DFT results

With MACE-MPA-0 (machine-learned potential), we obtain for rhombohedral CuAgBa2 in R3m, rhombohedral a mean atomic volume of 41 Å3/atom. Calculations on CsI2 in C2/m with DFT-HSE06 yield a mean atomic volume of 59 Å3/atom. Calculations on CaLa2InO in P4/mmm with DFT-PBEsol yield a mean atomic volume of 24 Å3/atom. With vdW-DF2, we obtain for ZnCN2 in I-42d a mean atomic volume of 14 Å3/atom. In the lab, it shows a volume of 13.16 Å³/atom (293 K, diffraction).